compound & symmetry & case & measured & method & remark & result \\
\hline
CoCu & #187 & - & - & DFT-PBEsol & - & unit cell dimension a 2.457 Å; c lattice constant 4.169 Å; theoretical density 9.330 g/cm3; average nearest-neighbor distance ⟨dNN⟩ 2.457 Å \\
Cr2MoO9 & #65 & - & - & PW91 & - & volume per atom 13.7 Å^3/atom \\
LuPtNiSi2 & #107 & - & - & MACE-MPA-0 (machine-learned potential) & - & lowest zone-center optical phonon frequency (negative if imaginary) 85.18 cm-1 \\
GeNbCSn & #25 & - & - & optB88-vdW & - & volume per atom 21.3 Å^3/atom \\
Sr2ZrTiO6 & #225 & under biaxial strain of -1% in the (111) plane & - & DFT (r2SCAN) & - & computed Eg (direct) 2.904 eV \\
Ta2O5 & #25 & - & Ta2O5 (Pmmm): volume 12.73 Å³/atom (diffraction) & DFT-PBE & - & volume per atom 12.5 Å^3/atom \\
Sn3ZrSe8 & #164 & - & - & HSEsol & - & computed VBM–CBM gap 0.80 eV \\
Pb5C4Ge & P3m1 & at 3 GPa & - & CHGNet 0.3.0 (machine-learned potential) & doubtful: it relaxed to a cell whose proportions differ from the given one's by over 8% & volume per atom 20.4 Å^3/atom \\
BaSnS3 & #160 & - & - & PET-OMat-S (machine-learned potential) & - & C11 3.45 GPa; C12 105.2 GPa; C13 40.61 GPa; C33 47.29 GPa; C44 -35.68 GPa \\
Sn2SSe2Te & - & nanosheet, using the Zr2SSe2Te cell parameters & - & optB86b-vdW & doubtful & work function Φ 5.37 eV \\
BaCd2Sb2 & P-3m1 & - & - & DFT-PBE & doubtful & near-Fermi-level density of states (DOS, window half-width ≈ 0.2 eV) 0.045 states/eV per atom \\
AlN & - & under biaxial strain of -0.8% in the (0001) plane & - & DFT (LDA) & - & lattice strain perpendicular to the (0001) planes 0.488 % \\
SnPt2Te6 & #164 & uniaxial strain ε = -2.4% along [0001] & - & r2SCAN+rVV10 & - & near-Fermi-level density of states (DOS, window half-width ≈ 0.2 eV) 0.425 states/eV per atom \\
double perovskite LiSr2ReO6 & #225 & - & - & DFT-PBEsol & doubtful: the pseudopotential, basis or grid may have caused an error & hole effective mass (harmonic mean over directions) 1.438 mₑ \\
SrCaTi2O6 & #121 & -3.6% (001) biaxial strain, out-of-plane dimension fixed & - & DFT-PBEsol & - & lowest zone-center optical phonon frequency (negative if imaginary) 74.52 cm-1; average high-frequency dielectric constant 6.254; static refractive index n(0) averaged over directions 2.501; optical anisotropy Δn (ne − no) -0.022 \\
ZrTiSn2Se8 & #10 & using the ZrTiSn2S8 cell parameters & - & PBE+D3(BJ) & - & average nearest-neighbor distance ⟨dNN⟩ 2.597 Å; mean distance between the selenium site and the 3 closest atoms 2.630 Å \\
YAlO3 & #74 & - & - & DFT (LDA) & - & computed Eg (direct) 4.286 eV \\
TaNbAsP & #44 & - & - & DFT (r2SCAN) & - & volume per atom 16.6 Å^3/atom \\
Sn2ZrTiO6 & #25 & uniaxial strain ε = +2% along [001] & - & HSE03 & doubtful: the step to a band edge, which was taken from another method's bands, may not hold here & computed VBM–CBM gap 2.60 eV \\
delafossite AgInO2 & R-3m & -3.6% biaxial strain in the (10-10) plane, other dimensions held & unstrained AgInO2 (α, delafossite, R-3m): band gap 1.92 eV & DFT-PBEsol & - & computed VBM–CBM gap 0.53 eV \\
B2 TiOs & #221 & - & - & vdW-DF-cx & - & near-Fermi-level density of states (DOS, window half-width ≈ 0.2 eV) 0.191 states/eV per atom; average Fermi velocity 7.800 10⁵ m/s \\
MoV3O8 & #12 & under biaxial strain of +0.75% in the (001) plane & - & DFT-PBEsol & - & near-Fermi-level density of states (DOS, window half-width ≈ 0.4 eV) 0.600 states/eV per atom; spin polarization near the Fermi level 40.16 %; largest atomic spin magnetic moment 0.921 μB; strain energy 0.807 meV per atom; half-trace of the in-plane stress tensor (compression negative) 1.792 GPa \\
Ga3P2As & P3m1 & - & - & DFT-PBEsol & - & C33 165.0 GPa; C44 44.03 GPa; VRH Poisson's ratio 0.241; Vickers hardness HV from an empirical formula 7.519 GPa; polycrystalline longitudinal sound velocity 5.647 km/s; transverse wave speed cT in a polycrystalline solid 3.297 km/s \\
TaNbO4 & #65 & - & - & DFT-PBEsol & - & volume per atom 11.7 Å^3/atom \\
AlGaO3 & #155 & - & - & DFT (LDA) & - & volume per atom 9.0 Å^3/atom \\
Ti2InC & #194 & P = 6 GPa & - & DFT-PBEsol & without LO-TO splitting & maximum zone-center phonon frequency (no LO-TO splitting) 676 cm-1 \\
RbKTiCl6 & #216 & - & - & DFT-PBE & - & volume per atom 28.7 Å^3/atom \\
B2 ScCd & - & - & a = 3.513 Å (CsCl type, 298 K) & DFT (r2SCAN) & - & theoretical density 5.983 g/cm3; average nearest-neighbor distance ⟨dNN⟩ 3.050 Å; unit cell dimension a 3.522 Å; mean distance between the scandium site and the 8 closest atoms 3.050 Å \\
SnGeO4 & #65 & uniaxial strain ε = +4.5% along [100] & - & DFT (LDA) & - & lowest zone-center optical phonon frequency (negative if imaginary) 125.5 cm-1 \\
Sc3GaAl2N6 & #38 & under biaxial strain of +1.2% in the (100) plane & - & DFT-PBEsol & - & hole effective mass (harmonic mean over directions) 0.413 mₑ; strain energy 3.433 meV per atom; half-trace of the in-plane stress tensor (compression negative) 4.015 GPa \\
BiScO3 & #156 & - & - & DFT-PBEsol & doubtful: the cell is unstable against strain in DFT & C11 182.4 GPa; C12 169.3 GPa; C13 107.2 GPa; C33 133.3 GPa; C44 66.37 GPa \\
Sn3S5Se & P3m1 & +3% uniaxial strain along [0001] & - & HSE06@PBE & - & computed VBM–CBM gap 1.41 eV \\